First-principles data

At the WC level, LuTaSe4 (No. 13) shows a calculated electronic band gap of 0.5 eV. According to rMS-RPBEl, Y3Pd2In3 (No. 189) (under biaxial strain of -1.6% in the (0001) plane) has an average volume per atom of 23 Å3/atom. At the PET-OMAD-S (machine-learned potential) level, Al3In3P2N3Sb (Pmm2) shows a ΔHf of -0.2 eV atom⁻¹. At the rev-vdW-DF2 level, SnGeSeTe (No. 11) shows a ΔHf of -0.2 eV atom⁻¹. According to MACE-MPA-0 (machine-learned potential), URu4B (No. 191) has a lowest zone-center optical phonon frequency (negative if imaginary) of -101.7 cm-1. According to DFT (r2SCAN), Nb6Cr5Ni (No. 71) has a Debye temperature from elastic constants of 381.6 K. According to r²SCAN+D3(BJ), Mo3S4Te2 (No. 156) has an average volume per atom of 21 Å3/atom. At the DFT (LDA) level, Ti2Ag (No. 139) (-0.75% [100] uniaxial strain) shows a density of states within about 0.2 eV of the Fermi energy of 0.783 states/eV per atom and a Fermi velocity averaged over the Fermi surface of 3.059 10⁵ m/s. According to DFT (PBEsol), Hf4Mn (No. 72) (under biaxial strain of -0.5% in the (001) plane) has a net magnetic moment μ of 0.1 μB/atom. At the LDA (VWN) level, WMo2Si2C5 (No. 156) shows a density of states within about 0.2 eV of the Fermi energy of 0.533 states/eV per atom. According to hybrid DFT (HSE06), AgSc4AlSe8 (No. 111) (-1.2% [100] uniaxial strain) has a calculated lowest direct bandgap of 2.582 eV, a total energy per atom referenced to zero strain of 0.229 meV atom⁻¹ and a tension-positive uniaxial stress of -0.183 GPa. At the PET-OMat-S (machine-learned potential) level, Zr2IrCo (R-3m) shows an average volume per atom of 17 Å3/atom. At the DFT (PBEsol) level, Nb6V (R-3) (+1.5% biaxial strain in the (0001) plane, other dimensions held) shows a density of states within about 0.2 eV of the Fermi energy of 1.527 states/eV per atom, a total energy per atom referenced to zero strain of 8.412 meV atom⁻¹ and an avg. in-plane stress (+ = tension) of 5.435 GPa. According to hybrid DFT (HSE06), Zr2TiCo3Cu6 (Fmmm) (+1.6% biaxial strain in the (001) plane) has a density of states within about 0.4 eV of the Fermi energy of 0.245 states/eV per atom, a total energy per atom referenced to zero strain of 4.837 meV atom⁻¹ and an avg. in-plane stress (+ = tension) of 3.548 GPa. According to DFT (PBEsol), ZrTaSi (I4/mmm) has an average volume per atom of 18 Å3/atom. At the PET-OMat-S (machine-learned potential) level, Li2HgSiS2Se2 (No. 42) shows an average volume per atom of 23 Å3/atom. At the PET-OMAD-S (machine-learned potential) level, SrAsP (No. 33) shows a lowest zone-center optical phonon frequency (negative if imaginary) of 15.49 cm-1. At the DFT (PBEsol) level, Ti2TaMoRh2 (No. 99) (at the lattice parameters of Ti2TaMoCu2) shows a density of states within about 0.2 eV of the Fermi energy of 0.940 states/eV per atom. At the DFT (r2SCAN) level, Y2Cu2Se (No. 187) shows a density of states within about 0.2 eV of the Fermi energy of 0.549 states/eV per atom. At the DFT (PBEsol) level, ordered CoSe0.5S0.5 (No. 164) shows a density of states within about 0.4 eV of the Fermi energy of 0.916 states/eV per atom. At the SOGGA level, Co10NiPtAl4 (No. 44) shows a calculated electronic band gap of 0.0 eV. At the DFT (r2SCAN) level, Ag5Cu3 (No. 10) (under biaxial strain of +1.6% in the (001) plane) shows an average volume per atom of 15 Å3/atom. At the MS0 level, La4SbP2Te (No. 10) (at the lattice parameters of La4SbP2Se) shows a density of states within about 0.2 eV of the Fermi energy of 0.294 states/eV per atom. According to DFT (PBEsol), KF2H (No. 166) has an average volume per atom of 17 Å3/atom. In the lab, KF2H (I4/mcm) shows a volume of 13.68 Å³/atom (diffraction). According to MACE-MPA-0 (machine-learned potential), MoSi3C4 (No. 25) (Pm ordered phase) has a configurational energy (Pmm2 ordering taken as zero) of 0.002 meV atom⁻¹. According to optB88-vdW, ε-bismuth sesquioxide has a calculated electronic band gap of 2.3 eV. Measurements on Bi2O3 (phase not stated) find a band gap of 2.8 eV (n-type). According to hybrid DFT (HSE06), Ge2AlTaO6 (No. 148) (R-3 ordered phase, 0% dissimilar pairs) (remark: doubtful: it includes the strain energy of another functional's geometry) has a configurational energy (R3 ordering taken as zero) of 185.7 meV atom⁻¹. At the DFT (PBEsol) level, Pd2Si3 (P-4c2) shows an average volume per atom of 15 Å3/atom. At the DFT (PBEsol) level, MgCuSTe (No. 123) shows an average volume per atom of 19 Å3/atom. At the hybrid DFT (HSE06) level, K4TlInCl6 (No. 12) (under biaxial strain of +1% in the (010) plane) shows an average volume per atom of 33 Å3/atom. According to AM05, YSc2Pd3 (No. 123) (at 10 GPa) has a density of states within about 0.2 eV of the Fermi energy of 0.663 states/eV per atom. At the hybrid DFT (HSE06) level, HfZr2Pt4As4 (I-42m) shows a calculated lowest direct bandgap of 0.920 eV.